First-principles data

r2SCAN+U run on LiMnO₂ (space group No. 14) finished: atomic volume = 8.9 Å3/atom; vs measured: LiMnO2 (Pmmn): volume = 9.26 Å³/atom (diffraction)
r2SCAN run on TaRh₄ (space group No. 87) finished: theoretical density = 13.66 g/cm^3, atomization energy per atom = 6.35 eV atom⁻¹, DOS(EF) = 0.904 per eV per atom
r2SCAN run on CoNi₂Se (space group No. 129) (remark: the magnetic order is undecided) finished: total magnetic moment per atom = 0.78 μB/atom
HSE06 run on Ba2AlNbO6 (space group P63/mmc) finished: calculated electronic band gap = 3.05 eV